| Formula | Space group | Case | Functional | Theoretical energy gap [eV] | experiment |
|---|---|---|---|---|---|
| TlTaS3 | Pnma | - | rVV10 | 0.51 | band gap = 0.78 eV (chain structure of edge-sharing double octahedra, powder, optical measurement) |
| brannerite-type MgV2O6 | - | - | PBE+D3 | 2.66 | - |
| CoBr2 | P-3m1 | - | r2SCAN0 | 5.02 | CoBr2 (P-3m1): band gap = 3.0 eV (film, 1 layer, scanning tunnelling spectroscopy) |
| K4Ge(P2S6)2 | C2/c | structure relaxed with r2SCAN+rVV10 | G₀W₀@HSE06 | 4.18 | K4Ge(P2S6)2 (monoclinic): band gap = 3.0 eV (single crystal) |
| calcite-type GaBO3 | - | geometry: r2SCAN | DD-RSH-CAM with spin-orbit coupling | 7.99 | - |
| La4FeSb2Se10 | Pbcm | - | PBE+U | 1.17 | - |
| chalcopyrite AgInS2 | I-42d | - | PBE+D3 | 0.37 | band gap = 1.87 eV (300 K) |
| Tl2Cu2SnS4 | Ibam | geometry: r2SCAN | LC-ωPBE | 5.35 | band gap = 1.4 eV (powder) |
| K3Ta2AsSe11 | Cc | structure relaxed with r2SCAN+rVV10 | G₀W₀@r2SCAN | 2.33 | - |
| ZnCr2O4 | Fd-3m | at the r2SCAN+U geometry | PBE0 | 5.37 | - |
| stannite Cu2ZnGeSe4 | I-42m | - | DFT-HSE06 | 0.88 | Cu2ZnGeSe4 (phase not stated): band gap = 1.63 eV (direct) |
| perovskite BaSnO3 | - | geometry: r2SCAN | G₀W₀@HSE06 | 3.42 | band gap = 3.15 eV (powder, diffuse reflectance) |
| orthorhombic LaScO3 | Pnma | on the r2SCAN structure | B3LYP | 6.12 | band gap = 6.0 eV (onset of optical conductivity) |
| half-Heusler MnNiSb | - | - | HSE06, corrected for spin-orbit coupling | 0.00 | band gap = 0 eV (C1_b half-Heusler, metallic, no gap) |
| rhombohedral Bi2Te3 | R-3m | - | vdW-DF-cx | 0.29 | band gap = 0.15 eV (300 K) |
| OsSb2 | Pnnm | geometry: r2SCAN | DFT-HSE06 | 0.82 | band gap = 0.2 eV |